Within GGA-PBEsol, H-type La2Si2O7 (space group P-1) (+0.8% uniaxial strain along [010]) is found to have a cell volume per atom of 13.1 Å3/atom. Measurements on unstrained La2Si2O7 (P-1) find a volume of 13.17 Å³/atom (diffraction).
Within GGA-PBEsol, tetragonal Au2CdSiTe4 (space group I-42m) is found to have a cell volume per atom of 30.2 Å3/atom.
Within LDA, tetragonal Ta2Ru5Co (space group P4/mmm) is found to have an electronic DOS in a window of about ±0.2 eV centered on the Fermi energy of 1.162 states/eV per atom.
tetragonal Nb2IrGe2 (space group P4/mbm) was studied in BEEF-vdW, where its ΔEf equals -0.31 eV atom⁻¹.
Within SCAN, IrSn (space group R-3m) (remark: doubtful: it includes the strain energy of another functional's geometry) is found to have a relative total energy (Cmcm phase taken as zero) of 428.4 meV atom⁻¹.
Within HSE06+D3, 1T-PtS2 (space group P-3m1) (under biaxial strain of +1% in the (10-10) plane) is found to have a lattice constant c of 5.172 Å, a D_calc of 7.648 g/cc, a mean nearest-neighbor separation of 2.369 Å, a d_min(S–first shell) of 2.369 Å, a d_max from S to its first coordination shell of 2.376 Å and an εzz (z normal to the (10-10) plane) of -0.409 %. Experimentally, unstrained PtS2 (Cd(OH)2 type, P-3m1) has a = 3.543, c = 5.039 Å (293 K, X-ray powder diffraction). Experimentally, unstrained PtS2 (hexagonal, P-3m1) has a density of 7.85 g/cm³ (298 K).
tetragonal rutile SnO2 (shear strain of +0.75% between the [110] and [001] directions) was studied in rev-vdW-DF2, where its calculated energy gap equals 1.11 eV. Experiment gives unstrained SnO2 (P42/mnm) a band gap of 3.6 eV (bulk).
Within non-SCC DFTB+LJ (tight binding), rhombohedral Mo3S4 (space group R-3) (uniaxial strain ε = -0.75% along [1-100]) is found to have an energy difference ΔE with respect to the unstrained lattice of 0.379 meV atom⁻¹ and a tension-positive uniaxial stress of -0.735 GPa.